First-principles data

CsLiClBr in R3m, rhombohedral, at a pressure of 0.5 GPa | WC | calculated band gap: 4.1 eV
La2WS6 in R-3, rhombohedral, at a pressure of 4.5 GPa | DFT-PBE | change in volume: -6.982 %
α-Si3N4 in P31c, +2.4% uniaxial strain along [11-20] | PBE0@PBE | calculated band gap: 6.5 eV [observed: unstrained Si3N4 (P31c): optical gap 5.6 eV (powder, diffuse reflectance edge)]
Ba2RuNbO6 in P4/mmm, tetragonal, under biaxial strain of +1% in the (001) plane | DFT-PBE | lattice constant a: 4.143 Å | lattice constant c: 8.058 Å | density: 6.779 g/cm³ | mean distance to the nearest neighbour: 2.184 Å | shortest distance from O to its first shell of neighbours: 1.959 Å | longest distance from O to its first shell of neighbours: 2.071 Å
hafnium monosulfide (HfS) in Fm-3m, cubic | DFT-PBE | formation energy: -1.1 eV/atom
wurtz-stannite Li2CdSnS4 | DFT-PBE | hole mass (harmonic mean over directions): 0.796 m_e
Sb2OSe2 in P4/nmm, -1% uniaxial strain along [100] | B3LYP (remark: doubtful: the step to a band edge, which was taken from another method's bands, may not hold here) | calculated band gap: 0.6 eV
tellurium dichloride (TeCl2) in P42/mnm, tetragonal | rev-vdW-DF2 | electron effective mass: 0.56 m_e